GaAlNAs (space group P-4m2) was studied in PBEsol, where its cell volume per atom equals 16.0 Å³/atom.
HgGaBr4 (space group P-1) (at 3 GPa) was studied in PET-MAD-S 1.6+D3(BJ) (machine-learned potential), where its cell volume per atom equals 27.1 Å³/atom.
Within PET-OMat-S (machine-learned potential), Ca4N2HI (space group R-3m) is found to have a cell volume per atom of 19.6 Å³/atom.
LaRh2NiB (space group P4/mmm) was studied in r2SCAN, where its cell volume per atom equals 14.8 Å³/atom.
Within r2SCAN, Ta3Pd (space group Pm-3n) is found to have a cell volume per atom of 17.2 Å³/atom.
CoNi3 (space group R-3m) (ε_biax = +2.4% in the (0001) plane) was studied in MACE-MPA-0 (machine-learned potential), where its cell volume per atom equals 11.3 Å³/atom.
Within WC, HfVPt2 (space group Imma) is found to have a cell volume per atom of 16.2 Å³/atom.
thortveitite-type scandium pyrosilicate was studied in rigid-ion Morse (force field), where its cell volume per atom equals 11.7 Å³/atom. Experiment gives Sc2Si2O7 (C2/m) a volume of 11.47 Å³/atom (diffraction).
Within r2SCAN+rVV10, LaFe2SiP (space group I4mm) is found to have a cell volume per atom of 15.7 Å³/atom.
Within MS-PBEl, ZrAlB4 (space group Pmmm) (1/1 SL) is found to have a cell volume per atom of 9.5 Å³/atom.
Within HSE06, ZrTi2C (space group Cmmm) is found to have a cell volume per atom of 15.8 Å³/atom.
Within PET-MAD-S 1.6 (machine-learned potential), In3AsSeS (space group C2) is found to have a cell volume per atom of 23.5 Å³/atom.
Within r2SCAN+D3(BJ), Hg2AsI2 (space group P-1) (at 2 GPa) is found to have a cell volume per atom of 30.8 Å³/atom.
Within HSE06, Cr2Ni3Pt3 (space group Fmmm) (remark: doubtful: the cell isn't fully relaxed) is found to have a cell volume per atom of 13.9 Å³/atom.
Ba2SrMg (space group Cmmm) was studied in PET-MAD-S 1.6 (machine-learned potential), where its cell volume per atom equals 51.7 Å³/atom.
Within HSE06, Au6Ag (space group P4/mmm) is found to have a cell volume per atom of 19.0 Å³/atom.
RbLaPbF6 (space group P3) was studied in r2SCAN, where its cell volume per atom equals 16.2 Å³/atom.
BaYCuSe3 (space group Cmcm) (ε_biax = -2% in the (001) plane) was studied in r2SCAN, where its cell volume per atom equals 25.2 Å³/atom.
Within Stillinger-Weber (force field), CdHg3Se2Te2 (space group Cmm2) is found to have a cell volume per atom of 30.8 Å³/atom.
Within r2SCAN+D3(BJ), Ra2AuInO4 (space group P4/mmm) (ε_biax = +0.75% in the (110) plane) is found to have a cell volume per atom of 19.1 Å³/atom.
Within optB88-vdW, B19 VPt (space group Pmma) (+1.6% uniaxial strain along [010]) is found to have a cell volume per atom of 14.4 Å³/atom. Experimentally, unstrained VPt (P4/mmm) has a volume of 14.08 Å³/atom (diffraction).
Within PBEsol, Mg2B2C (space group C2/m) is found to have a cell volume per atom of 13.1 Å³/atom.
CoZn5 (space group R32) was studied in r2SCAN, where its cell volume per atom equals 12.9 Å³/atom.
Within LDA, SrLa (space group P-6m2) is found to have a cell volume per atom of 39.1 Å³/atom.